First-principles data

At the r²SCAN level, Al3GaN4 [P3m1] shows a density of 4.028 g/cm³, a mean distance to the nearest neighbour of 1.899 Å, a lattice constant a of 3.125 Å, a lattice constant c of 10.07 Å and a mean distance from the Al site to its 4 nearest neighbours of 1.896 Å. According to GFN1-xTB (tight binding), WSe<sub>2</sub> [P-6m2] (remark: doubtful: it relaxed to a cell whose proportions differ from the given one's by over 8%) has a calculated smallest direct gap of 1.990 eV. Measurements on WSe2 (P63/mmc) find a smallest direct gap of 1.69 eV (as the energy of the A exciton, extrapolated to 0 K, by reflectance contrast spectroscopy, on a flake 20 nm thick). At the r²SCAN level, TaF<sub>3</sub>Cl [Pm-3m] (remark: doubtful) shows a volume of 13 Å³/atom. According to PET-OMat-S (machine-learned potential), MnCu<sub>3</sub>Fe<sub>6</sub>Al<sub>6</sub> [C2] (-0.5% biaxial strain in the (010) plane) has a volume of 12 Å³/atom. According to r2SCAN+rVV10, MnCo<sub>4</sub>MgAl<sub>2</sub> [Pmmm] (remark: doubtful) has a net magnetic moment of 0.5 μB/atom. At the r²SCAN level, cubic AgTaO<sub>3</sub> shows a calculated smallest direct gap of 2.668 eV. According to PET-OMat-S (machine-learned potential), K3SF [Pm-3m] has a volume of 26 Å³/atom. At the SevenNet-0 (machine-learned potential) level, Ba2OSe [P4/nmm] shows a volume of 31 Å³/atom. According to GGA-PBEsol, Ba<sub>2</sub>LaTaO<sub>6</sub> [P2<sub>1</sub>/c] (-1.2% biaxial strain in the (010) plane) has a volume of 16 Å³/atom. At the mBEEF level, Tl<sub>2</sub>PbBr<sub>4</sub> [C2/m] (-3.6% uniaxial strain along [100]) shows a hole mass (harmonic mean over directions) of 0.558 m_e. At the MACE-MPA-0 (machine-learned potential) level, ZrS [P4/nmm] (+2% uniaxial strain along [100]) shows an energy relative to the unstrained cell of 2.886 meV/atom and a uniaxial stress, positive in tension of 2.528 GPa. According to DFT-LDA, thortveitite-type In<sub>2</sub>Si<sub>2</sub>O<sub>7</sub> (+1.6% uniaxial strain along [001]) has a calculated band gap of 2.8 eV. At the r²SCAN level, Ti<sub>5</sub>Mo<sub>3</sub>C<sub>2</sub>N<sub>2</sub> [C2] shows a lattice constant a of 5.891 Å, a lattice constant b of 8.688 Å, a lattice constant c of 5.953 Å, a density of 6.314 g/cm³, a mean distance to the nearest neighbour of 2.059 Å and a β of the conventional cell of 90.83 °. According to MACE-MPA-0 (machine-learned potential), Ga<sub>4</sub>SnSb<sub>2</sub>Te [Fmm2] (+0.8% biaxial strain in the (001) plane) has a volume of 30 Å³/atom. At the PET-OMat-S (machine-learned potential) level, CoWAs<sub>2</sub> [P6<sub>3</sub>/mmc] shows a lowest optical phonon at the zone centre (negative if imaginary) of 82.38 cm⁻¹. According to M08-HX, B<sub>2</sub>AsBi [R3m] (+2% uniaxial strain along [11-20]) has a calculated smallest direct gap of 2.695 eV. According to HSE, Na<sub>2</sub>ZnBr<sub>4</sub> [Cmmm] (-1% biaxial strain in the (001) plane) has a longest distance from Br to its first shell of neighbours of 2.937 Å and a strain normal to the (001) plane of 0.582 %. At the r2SCAN+D3(BJ) level, C<sub>2</sub>Cl<sub>16</sub>Si<sub>6</sub> [P-1] (at 3 GPa) (remark: doubtful) shows a hole mass (harmonic mean over directions) of 2.628 m_e. According to mBEEF, AlB2-type NbB<sub>2</sub> (+6.75% shear strain between [1-100] and [11-20]) has a calculated band gap of 0.0 eV. As measured, unstrained NbB2 (P6/mmm) has a band gap of 0 eV (a metal, no gap). According to r²SCAN, HfZrNi2Si4 [P4mm] (at 6 GPa) has a lattice constant a of 3.635 Å, a lattice constant c of 8.724 Å, a density of 7.195 g/cm³, a mean distance to the nearest neighbour of 2.461 Å, a shortest distance from Zr to its first shell of neighbours of 2.738 Å and a longest distance from Zr to its first shell of neighbours of 2.938 Å. At the r2SCAN+rVV10 level, NiGe2F6 [C2/m] shows a net magnetic moment of 0.2 μB/atom. According to PBE0, Mg2SiS4 [P-3m1] (+2% uniaxial strain along [11-20], other dimensions held) has a calculated smallest direct gap of 4.013 eV. At the r²SCAN level, Ti<sub>3</sub>Nb<sub>3</sub>CN<sub>5</sub> [P3m1] shows a formation energy of -1.5 eV/atom. According to r²SCAN, TaTiW<sub>4</sub> [C2/m] (+1.6% uniaxial strain along [010]) has a calculated band gap of 0.0 eV. According to PET-OMat-S+D3(BJ) (machine-learned potential), C<sub>12</sub>H<sub>10</sub>Cl<sub>2</sub>HgN<sub>2</sub>O<sub>4</sub> [P-1] has a volume of 11 Å³/atom. Experimentally, it has a volume of 11.63 Å³/atom (298 K, diffraction). According to GGA-PBEsol, wurtzite CuH (+1.2% biaxial strain in the (0001) plane) has a hole mass (harmonic mean over directions) of 0.447 m_e, an energy relative to the unstrained cell of 0.882 meV/atom and a mean in-plane stress, positive in tension of 1.700 GPa. At the WC level, HgScAu [Cmcm] shows a density of states within about 0.4 eV of the Fermi level of 0.552 states/eV per atom. At the GGA-PBEsol level, CoNi<sub>7</sub> [P-6m2] shows a volume of 10 Å³/atom. According to DFT-LDA, ordered La<sub>3</sub>MnIn<sub>0.5</sub>Ga<sub>0.5</sub>S<sub>7</sub> [P3] (spins alternating (0001) planes) has a calculated band gap of 1.3 eV. According to GGA-PBEsol, CaCrF<sub>6</sub> [Fm-3m] has a calculated band gap of 0.0 eV. According to MS-B86bl, SrCrF<sub>6</sub> [Fm-3m] has a density of states within about 0.2 eV of the Fermi level of 0.995 states/eV per atom, a spin polarisation near the Fermi level of 100 % and a largest spin moment on one atom of 1.989 μB. At the SG4 level, SbSeCl [Pm] (remark: doubtful: it includes the strain energy of another functional's geometry) shows an energy relative to the P21/m order of 145.0 meV/atom.